Simulation summary

Crystal  Symmetry  System  lab value  Functional  Remark  Computed smallest direct gap [eV]
Zn2SeTe  I-42d  -  ZnSe0.5Te0.5 (alloy, F-43m): band gap = 2.12 eV  mBEEF  -  1.717
Fr2PdH6  Fm-3m  at 1 GPa  -  TASK  -  4.866
ordered Cd0.375Zn0.625O  P3m1  cell parameters taken from Mg3Zn5O8  -  HSE06 hybrid DFT  -  1.084
TiSiC2  P-4m2  uniaxial strain ε = +1.6% along [100]  -  HSE06 hybrid DFT  -  1.720
TeO2  Fdd2  +2% uniaxial strain along [010]  unstrained TeO2 (alpha-TeO2 (paratellurite), P41212): smallest direct gap = 3.79 eV (powder, diffuse reflectance spectroscopy)  DFT (PBEsol)  doubtful: it relaxed to a cell whose proportions differ from the given one's by over 8%  3.472
ZnAl2SiP4  I-42m  -  -  HSE06 hybrid DFT  -  2.160
wurtzite MgSe  -  ε_biax = -3% in the (10-10) plane  unstrained MgSe (zincblende, F-43m): band gap = 4.0 eV  DFT-LDA  -  2.352
Tl2CdPbBr6  R3  -  -  HSE06 hybrid DFT  -  3.487